Within HSEsol, a sheet of Cr2BrCl5 is found to have a calculated E$_g$ of 3.74 eV.
A neutral Ge vacancy (next to 4 Ge) in Ge2Si3 (Cm) (30-atom cell) was studied in DFT (LDA), where its calculated gap between the highest occupied and lowest unoccupied levels equals 0.000 eV.
Within DFT-PBE, the (100) surface of BaSrF4 (P4/nmm) (4.2 Å film) (remark: doubtful: it includes the strain energy of another functional's geometry) is found to have a surface energy per unit area of 0.40 J m⁻².
MgCdSe2 (Pmn21) was studied in PBEsol+D3(BJ), where its calculated E$_g$^dir equals 1.306 eV.
The (001) surface of orthorhombic platinum silicide (Pnma) (d$_{slab}$ = 6.0 Å) was studied in DFT-r2SCAN, where its surface energy per unit area equals 1.58 J m⁻².
Experiment gives MgS (Fm-3m) a = 5.2 Å (cubic, 298 K) and a density of 2.66 g/cm³ (NaCl type). rock-salt MgS (Fm-3m) was studied in DFT-PBEsol, where its a-axis lattice constant equals 5.180 angstrom, its mass density equals 2.694 g/cm^3, its mean NN distance equals 2.590 angstrom and its closest atom–atom distance equals 2.590 angstrom.
chalcopyrite BeSnAs$_2$ (I-42d) was studied in HSE06+D3(BJ), where its calculated E$_g$^dir equals 1.568 eV.
A two-dimensional (2D) nanosheet of PdPtBr$_2$Cl$_2$ was studied in DFT-HSE06, where its calculated E$_g$ equals 2.63 eV.
Within DFT (LDA), a two-dimensional (2D) nanosheet of Zn$_3$SiGe$_2$S$_9$ (remark: doubtful) is found to have an electron work function of 6.68 eV.
Within DFT-PBEsol, the (10-10) surface of aluminum gallium nitride AlGaN$_2$ (R-3m) (d$_{slab}$ = 4.3 Å) (remark: doubtful: it includes the strain energy of another functional's geometry) is found to have a surface energy per unit area of 3.05 J m⁻².
Within HSE06@PBE, the yttrium indium nitride YInN$_2$ (R-3m) is found to have a calculated E$_g$ of 2.49 eV.
Within DFT-PBEsol, a neutral missing Cu atom (v$_\text{Cu}$) in copper cadmium tin oxide Cu$_2$CdSnO$_4$ (P312) (24-atom supercell) is found to have an average outward breathing displacement of the defect's nearest neighbours of 0.083 angstrom and a maximum atomic displacement in the host lattice of 0.145 angstrom.
As measured, ZrO2 (monoclinic, P21/c) has a mean surface energy of 3.4 J/m² (surface enthalpy, anhydrous surface, averaged over facets, calorimetry on nanoparticles). The (010) surface of monoclinic ZrO2 (P21/c) (10.5 Å film) was studied in rigid-ion Morse (force field), where its surface energy per unit area equals 3.88 J m⁻².
Experimentally, YAlO3 (P63/mmc) has a volume of 12.34 Å³/atom (diffraction). Within DFT (LDA), YAlO$_3$ (yttrium orthoaluminate) (R-3) is found to have a volume per atom of 10.9 A^3/atom.
the tungsten molybdenum silicide WMoSi$_4$ (Cmmm) was studied in PET-OMat-S (machine-learned potential), where its ΔH$_f$ equals -0.41 eV per atom.
The (010) surface of Hf2Ti2NbN5 (Imm2) (6.6 Å film) was studied in DFT-PBEsol, where its electron work function equals 2.65 eV.
The (100) surface of Pb$_2$SSe (Pmn2$_1$) (d$_{slab}$ = 6.4 Å) was studied in DFT-HSE06, where its ionisation energy equals 4.73 eV.
Within DFT-PBE, neutral Fe on the Bi site (Fe$_\text{Bi}$) in R-phase bismuth ferrite (30-atom supercell) is found to have an average outward breathing displacement of the defect's nearest neighbours of -0.234 angstrom and a maximum atomic displacement in the host lattice of 0.429 angstrom.
As measured, Te (P3121) has a work function of 4.7 eV (contact potential). The (0001) surface of trigonal tellurium (P3$_1$21) (d$_{slab}$ = 17.9 Å) was studied in rSCAN, where its electron work function equals 5.18 eV.
Within DFT (LDA), a two-dimensional (2D) nanosheet of Ga$_2$TeSe (P6$_3$mc) (3-layer-thick film) (remark: doubtful) is found to have an ionisation energy of 4.66 eV.
Ge5SiN8 (R-3m) was studied in DFT-r2SCAN, where its calculated maximum bandgap in the neighbourhood of the Fermi energy equals 2.671 eV and its calculated gap between the highest occupied and lowest unoccupied levels equals 2.671 eV.
Within PBE+D3(BJ), ZrSnSe4 (P2/m) is found to have an a-axis lattice constant of 5.960 angstrom, a b of 3.775 angstrom and a lattice constant c of 6.712 angstrom.
Within DFT-PBE, GeSi$_5$ (P-3m1) is found to have a calculated maximum bandgap in the neighbourhood of the Fermi energy of 0.569 eV and a calculated gap between the highest occupied and lowest unoccupied levels of 0.569 eV.
Within DFT-PBE, the (001) surface of pyrite-type copper disulfide (d$_{slab}$ = 11.6 Å) is found to have an electron work function of 5.19 eV.
Within DFT-PBEsol, neutral Li on the Pt site (Li$_\text{Pt}$) (site 1 of 3) in lithium platinum palladium boride Li$_4$Pt$_3$Pd$_3$B$_2$ (P2$_1$) (24-atom supercell) is found to have a density of states within about 0.4 eV of the Fermi energy of 0.293 states/eV per atom.
Within DFT-PBE, PdAu (P4/nmm) is found to have a volume per atom of 16.6 A^3/atom.
Within r2SCAN0, the thallium vanadium selenide Tl$_3$VSe$_4$ (I-43m) is found to have a calculated E$_g$ of 3.11 eV.
Within LAK, cubic Laves phase HfMo$_2$ is found to have a density of states within about 0.4 eV of the Fermi energy of 0.533 states/eV per atom.
A neutral missing Au atom (v$_\text{Au}$) in ScAu$_3$ intermetallic (P6$_3$/mmc) (24-atom supercell) was studied in DFT-r2SCAN, where its density of states within about 0.4 eV of the Fermi energy equals 0.486 states/eV per atom.
Within PET-OMAD-S+D3(BJ) (machine-learned potential), the cadmium zinc sulfide CdZn$_4$S$_5$ (R3m) is found to have a compression modulus of 77 GPa.
the cadmium mercury zinc telluride Cd$_2$HgZn$_2$Te$_5$ (Cm) was studied in DFT-r2SCAN, where its volume per atom equals 32.5 A^3/atom.
The (111) surface of Mo (molybdenum) (d$_{slab}$ = 6.3 Å) was studied in DFT-PBEsol, where its density of states within about 0.2 eV of the Fermi energy equals 1.058 states/eV per atom.